## MgCdSe2 [P-4m2, #115]
DFT-LDA results
calculated Eg (direct): 1.407 eV

## ScAlN2 [P3m1, #156], biaxially strained by +2.4% in the (0001) plane, cell otherwise fixed
GW (G0W0@PBE) results
calculated Eg (direct): 3.985 eV

## tantalum(III) nitride (TaN) [I41md, #109]
TPSS results
calculated Eg (direct): 0.914 eV

## wurtzite GaN [P63mc], on the lattice of AlN
AM05 results
calculated Eg (direct): 2.551 eV
observed: unstrained GaN (wurtzite, P63mc): band gap = 3.4 eV (optical)

## CaZn2P2 [P-3m1, #164], P = 5 GPa
DFT (PBE) results
calculated Eg (direct): 1.217 eV

## B2 lithium iodide
hybrid DFT (HSE06) results
calculated Eg (direct): 3.029 eV
observed: LiI (Fm-3m): band gap = 5.9 eV

## w-BN [P63mc]
DFT (PBEsol) results
calculated Eg (direct): 8.200 eV
observed: BN (hexagonal (h-BN), P63/mmc): smallest direct gap = 6.45 eV (film, doped, 300 K, photocurrent excitation spectroscopy)

## perovskite potassium metatantalate, (001) plane strained biaxially by -2.4%
HSE06@PBE results
calculated Eg (direct): 4.592 eV
observed: unstrained KTaO3 (Pm-3m): smallest direct gap = 4.35 eV (single crystal, spectroscopic ellipsometry)

## KZnAs [P63/mmc], +1.5% uniaxial strain along [0001]
DFT (PBEsol) results
calculated Eg (direct): 0.346 eV

## beta-Li3N [P63/mmc], +1.5% uniaxial strain along [1-100]
HSE06@PBE results
calculated Eg (direct): 3.333 eV

## wurtzite AlN [P63mc], at 5 GPa
DFT (r2SCAN) results
calculated Eg (direct): 4.873 eV
observed: AlN (P63mc) at ambient pressure: band gap = 6.28 eV

## zincblende cadmium monosulfide [F-43m, #216], biaxially strained by +2.4% in the (001) plane, cell otherwise fixed
WC results
calculated Eg (direct): 0.833 eV
observed: unstrained CdS (sphalerite, F-43m): band gap = 2.42 eV (298 K)

## c-boron monophosphide, P = 20 GPa
GW (G0W0@PBE) results
calculated Eg (direct): 4.497 eV
observed: BP (F-43m): smallest direct gap = 4.25 eV (film, photo- and electroreflectance)

## rock-salt PbSe [Fm-3m], +3% uniaxial strain along [001]
DFT-LDA results
remark: doubtful: the gap is so narrow that the bands may be crossed or inverted
calculated Eg (direct): 0.049 eV
observed: unstrained PbSe (rocksalt, Fm-3m): smallest direct gap = 0.29 eV (300 K, direct)

## CdPbS2 [P-4m2, #115], keeping the CdHgS2 lattice
PBE0 results
calculated Eg (direct): 2.336 eV

## aluminium antimonide (AlSb), P = 0.5 GPa
GW (G0W0@PBE) results
calculated Eg (direct): 2.418 eV
observed: AlSb (F-43m) at ambient pressure: smallest direct gap = 2.32 eV